ErVO4 (I41/a): calculated and measured properties

Lattice constant a
- lab: 5.003 Å (scheelite, high-pressure form)
- calculated, DFT (PBEsol): 4.992 Å

Bulk modulus
- lab: 146 GPa (single crystal, single-crystal XRD in helium)
- lab: 158 GPa (high-pressure powder XRD in methanol-ethanol)
- calculated, r²SCAN+rVV10: 171 GPa
- calculated, r2SCAN meta-GGA: 166 GPa
- calculated, DFT (PBE): 147 GPa

Lattice constant c
- lab: 11.143 Å (X-ray diffraction)
- calculated, DFT (PBEsol): 11.02 Å